Formula; Space group; Case; measured; Functional; Remark; Calculated smallest direct gap [eV]
rhombohedral ScAlN2; R-3m; -1% (11-20) biaxial strain; -; TPSS; -; 2.585
SnSi2Ge3; Imm2; -; -; HSE06@PBE; -; 1.164
zinc-blende GeC; F-43m; +2% biaxial strain in the (001) plane, other dimensions held; -; GW (G₀W₀@PBE); -; 3.662
rhombohedral GaBP2; R3m; (0001) biaxial strain, ε∥ = +2%, ε⊥ = 0; -; HSE06@PBE; -; 1.804
orthorhombic Li4TeSeO8; Amm2; -3% (001) biaxial strain; -; HSE06@PBE; -; 4.299
monoclinic CsLuC2O6; C2/c; pressure: 5 GPa; -; DFT (PBE); -; 4.606
hexagonal CuInS2; P63/mmc; -; CuInS2 (chalcopyrite, I-42d): band gap = 1.53 eV (300 K); HSE06 hybrid DFT; -; 2.143
trigonal ScIn2GaN4; P3m1; pressure: 7.5 GPa; -; GW (G₀W₀@PBE); -; 1.644
Ca3P2; P-3m1; +2% uniaxial strain along [11-20], other dimensions held; -; PBE0; -; 2.934
orthorhombic CaPbZr2O6; Pmm2; -; -; HSE06@PBE; -; 4.680
hexagonal WMoSe4; P-6m2; +2.4% (0001) biaxial strain; unstrained WMoSe4 (alloy, P63/mmc): smallest direct gap = 1.6 eV (80 K, reflectance); r²SCANh; -; 1.684
rhombohedral NaBiS2; R-3m; +2% strain applied along the [11-20] axis; NaBiS2 (alloy, Fm-3m): band gap = 1.4 eV (nanostructure, optical absorption); DFT (PBEsol); -; 1.490
monoclinic ZrPtS4; P2/m; +2.4% strain applied along the [010] axis; -; HSE06@PBE; doubtful: the step to a band edge, which was taken from another method's bands, may not hold here; 1.705
cubic CsCl; Fm-3m; fixed RbCl cell; unstrained CsCl (Pm-3m): band gap = 8.3 eV; HSE06@PBE; -; 6.370
In3GaTe2Se2; -; two-dimensional (2D) nanosheet, uniaxially strained in-plane by -2%, normal to a shortest lattice vector; -; HSE06 hybrid DFT; -; 2.108
rhombohedral RbSn2Sb3O12; R-3; -; -; HSE06@PBE; -; 3.556
trigonal Zn8S5Se3; P3m1; +2% strain applied along the [1-100] axis; -; DFT (PBEsol); -; 1.323
orthorhombic Sr2LaTaO6; Pmm2; pressure: 2 GPa; -; r2SCAN meta-GGA; -; 3.150
trigonal K3As5O9; P31m; -; -; HSE06 hybrid DFT; -; 4.221
hexagonal Sc2GaAlO6; P-6m2; (0001) biaxial strain, ε∥ = -3.6%, ε⊥ = 0; -; HSE06 hybrid DFT; -; 5.665
La3YO6; Cm; -2% biaxial strain in the (001) plane; -; DFT (PBEsol); -; 3.899
trigonal InGe2SbTe5; P3m1; -; -; HSE03; -; 0.827
rhombohedral GaBAs2; R3m; -; -; r²SCAN+D4; -; 0.649
Zn2HfSiO6; R3; -; -; HSE06@PBE; -; 5.088